Benchmark for YbZn2P2 (P-3m1)

Lattice constant a. Calculations give 3.98 Å with PBEsol. Measurements give 4.035 Å (X-ray diffraction).

Volume. Calculations give 18.96 Å³/atom with MACE-MPA-0 (machine-learned potential), 19.21 Å³/atom with HSE06, 18.82 Å³/atom with mBEEF, 17.83 Å³/atom with PBEsol and 18.43 Å³/atom with r2SCAN. Experiment gives 19.02 Å³/atom (diffraction).